DFT results

| Formula | Space group | System | measured | Method | Result |
|---|---|---|---|---|---|
| Th2Al3Si4 | Cmce, no. 64 | (101) surface | - | r2SCAN | surface energy 0.99 J/m² |
| ErRhSn | P-62m, no. 189 | - | - | r2SCAN | density 10.53 g/cm³; energy above competing phases -77 meV/atom; states at Fermi level 0.54 per eV per atom |
| Mg2Cd2TeSe3 | C2, no. 5 | (101) surface | - | r2SCAN+rVV10 | surface energy 0.50 J/m² |
| Li2AuSn | F-43m, no. 216 | (110) surface | - | r2SCAN | work function 4.11 eV |
| Bi6WO12 | R-3, no. 148 | - | - | r2SCAN | volume 15.5 Å³ per atom |
| Cu(C5H3O2N2)(N3) | C2/c, no. 15 | - | - | HSE06 | calculated least direct gap 2.96 eV |
| calcium lanthanum sulfide (CaLa2S4) | I-42d, no. 122 | (100) surface | - | r2SCAN | surface energy 0.68 J/m² |
| Zn2GaPN4 | I-4 | - | - | HSE06 | calculated band gap 3.94 eV |
| La11Au12GeBi16 | P1, no. 1 | - | - | HSEsol | magnetic moment 0.00 μB per atom |
| InGa3N4 | Cm, no. 8 | cadmium substituting for gallium | - | the study of a defect (r2SCAN, against HSE06's band edges, with one trapped carrier's self-interaction removed) | defect's formation energy in mid-gap, under the growth that favours it 1.96 eV |
| hP6-tungsten diboride | - | nonmagnetic calculation | WB2 (P6/mmm): volume = 8.03 Å³/atom (diffraction) | r2SCAN | volume 9.5 Å³ per atom |
| NiTeO4 | P21/c, no. 14 | (11-1) surface | - | r2SCAN+U | ionization energy 7.57 eV |